DFT results

ordered Mg₀.₅Hg₀.₅S (space group R-3m), +1% biaxial strain parallel to (0001), zero out-of-plane strain by PBEsol → theoretical lowest direct bandgap 2.087 eV
Mg₂Zn₄Se₅Te (space group P3m1) by MGGAC → theoretical lowest direct bandgap 1.995 eV
ordered CuAlS₁.₅Te₀.₅ (space group C2), +1.5% (100) biaxial strain by r2SCAN → theoretical lowest direct bandgap 1.543 eV
N₂S₃O (space group Cc) by HSE06+D3(BJ) → theoretical lowest direct bandgap 3.236 eV
ZnAsS₃ (space group C2/m), keeping the ZnPS₃ lattice by sX-LDA → theoretical lowest direct bandgap 2.438 eV
LiBaF₃ (space group Pm-3m) by HSE06 → theoretical lowest direct bandgap 8.786 eV [measured: band gap = 9.8 eV]
MoS₂ (space group P-6m2) by vdW-DF3-opt2 → theoretical lowest direct bandgap 1.731 eV
ordered Cs₀.₄Li₀.₆I (space group C2/m) by HSE06 → theoretical lowest direct bandgap 5.104 eV
HfPd₂O₆ (space group P-31m) by HSE06 → theoretical lowest direct bandgap 2.687 eV
HfSnO₄ (space group Pmmm) by HSE06 → theoretical lowest direct bandgap 3.797 eV
AcLaTl₂Se₂S₂ (space group P2/m), +0.75% [010]/[100] shear strain by HSE06 → theoretical lowest direct bandgap 2.683 eV
MgSnAs₂ (space group Pna2₁) by DD-r2SCANH → theoretical lowest direct bandgap 1.551 eV
rock-salt NaF (space group Fm-3m), +3% biaxial strain parallel to (111), zero out-of-plane strain by HSEsol → theoretical lowest direct bandgap 8.151 eV [measured: unstrained NaF (NaCl structure, Fm-3m): band gap = 11.6 eV]
Ag₃SO₄F (space group P-43m), -2% uniaxial strain parallel to [110] by TM → theoretical lowest direct bandgap 1.675 eV
TiO₂-II, +2.4% uniaxial strain parallel to [010] by HSE06 → theoretical lowest direct bandgap 4.197 eV [measured: unstrained TiO2 (anatase, I41/amd): smallest direct gap = 3.5 eV]
2H-MoTe2 (space group P63/mmc), +3.6% shear strain between [11-20] and [0001] by r2SCAN+rVV10 → theoretical lowest direct bandgap 1.084 eV [measured: unstrained MoTe2 (P63/mmc): smallest direct gap = 1.03 eV (room-temperature photoluminescence)]
TaRuP (space group F-43m) by HSE06 → theoretical lowest direct bandgap 2.315 eV
low cristobalite (SiO₂), +2% (110) biaxial strain by DD-r2SCANH → theoretical lowest direct bandgap 10.48 eV [measured: unstrained SiO2 (P42/mnm): optical gap = 8.75 eV (single crystal, 290 K, optical absorption threshold)]
ScBiO₃ (space group Cc), -3% (001) biaxial strain by PBEsol → theoretical lowest direct bandgap 2.676 eV
Sr6SeSTe4 (space group C2/m) by PBE0 → theoretical lowest direct bandgap 3.321 eV
RbAgGaF5 (space group Pmmm), on the lattice of RbKGaF5 by PBEsol → theoretical lowest direct bandgap 3.006 eV
BaZrO3 (space group R-3c) by LDA → theoretical lowest direct bandgap 3.314 eV [measured: BaZrO3 (cubic perovskite, Pm-3m): smallest direct gap = 5.3 eV (Gamma-Gamma)]
pyrite-type CdO₂, -2.4% (110) biaxial strain by HSE06 → theoretical lowest direct bandgap 3.130 eV, energy relative to the unstrained structure 7.863 meV per atom, average in-plane stress (σxx + σyy)/2 (tensile > 0) -4.195 GPa
Si5C (space group I-4m2), +2.25% biaxial strain in the (001) plane by HSE06 (remark: doubtful) → theoretical lowest direct bandgap 0.258 eV
CuPt-ordered GaP₀.₅As₀.₅ by r2SCAN → theoretical lowest direct bandgap 1.446 eV [measured: GaP0.5As0.5 (alloy, F-43m): smallest direct gap = 2.04 eV (polycrystal, 1e+17 carriers per cm³, 300 K, electroreflectance)]
ZrGeO₄ (space group Cmmm), -1.5% (001) biaxial strain by r2SCAN → theoretical lowest direct bandgap 2.049 eV
CsAgBr₂ (space group R-3m) by DD-RSH-CAM → theoretical lowest direct bandgap 5.283 eV
wolframite-type GaTaO4 (space group P2/c) by PBEsol → theoretical lowest direct bandgap 3.675 eV
CdSe (space group R3m), uniaxial strain ∥ [1-100]: -3%, transverse dimensions constant by DSH → theoretical lowest direct bandgap 1.723 eV [measured: unstrained CdSe (hexagonal, P63mc): band gap = 1.74 eV]
gamma-Si₃N₄ (space group Fd-3m), +2% (111) biaxial strain by rev-vdW-DF2 → theoretical lowest direct bandgap 2.933 eV [measured: unstrained Si3N4 (γ, spinel, Fd-3m): band gap = 5.05 eV (direct)]
SrAl₄O₇ (space group C2/c), -1% uniaxial strain parallel to [010] by r2SCAN → theoretical lowest direct bandgap 4.535 eV [measured: SrAl4O7 (C2/c): optical gap = 5.11 eV (powder, doped with 15% Dy3+, combustion synthesis, UV absorption)]
ScSeF (space group C2/m) by PBEsol0 → theoretical lowest direct bandgap 3.264 eV